Calculated properties

compound & symmetry & system & functional & volume [Å³/atom] & expt. \\
\hline
HfSiC$_2$ & R3m, no. 160 & - & PBE & 13 & - \\
Re$_3$Al & Fm$\bar{3}$m, no. 225 & - & LDA & 14 & - \\
MoZrTi$_2$C$_4$ & C2/m, no. 12 & biaxial ε$_∥$ = -1.5%, (001) plane & r²SCAN & 11 & - \\
ordered Sc$_{0.5}$In$_{0.5}$N & R$\bar{3}$m, no. 166 & - & r²SCAN & 12 & - \\
KAs$_4$O$_6$I & P6/mmm, no. 191 & - & PBEsol & 18 & volume = 18.45 Å³/atom (diffraction) \\
TiC & P-6m2 & - & PBE & 11 & TiC (Fm-3m): volume = 10.13 Å³/atom (diffraction) \\
ordered Si$_{0.5}$Ge$_{0.5}$ & C2/c, no. 15 & under an applied pressure of 0.5 GPa & GFN1-xTB (tight binding) & 23 & - \\
CoNiGe2 & Pmn21 & -1% biaxial strain in the (001) plane & LDA & 12 & - \\
ordered In$_{0.4}$Al$_{0.6}$N & R$\bar{3}$m, no. 166 & biaxial ε$_∥$ = +2.4%, (0001) plane & r²SCAN & 10 & - \\
ordered GaSe$_{0.5}$S$_{0.5}$ & P$\bar{6}$m2, no. 187 & - & PBE+D3(BJ) & 23 & - \\
Pd5IrGeSi2 & Amm2 & -1.5% biaxial strain in the (010) plane & r²SCAN & 15 & - \\
alpha-GeTe & R3m & at 1.5 GPa & SCAN & 26 & GeTe (Fm-3m) at ambient pressure: volume = 26.81 Å³/atom (diffraction) \\
ordered W$_{0.75}$Mo$_{0.25}$Se$_2$ & Pmm2, no. 25 & biaxial ε$_∥$ = +3%, (010) plane & GFN1-xTB (tight binding) & 20 & - \\
Ni$_2$CaSi$_2$ & I4/mmm, no. 139 & - & vdW-DF-cx & 15 & - \\
Sc$_3$SbSe$_3$Te$_3$ & Cm, no. 8 & - & SevenNet-l3i5 (machine-learned potential) & 31 & - \\
NbC & P-6m2 & - & PBE & 12 & NbC (Fm-3m): volume = 11.16 Å³/atom (diffraction) \\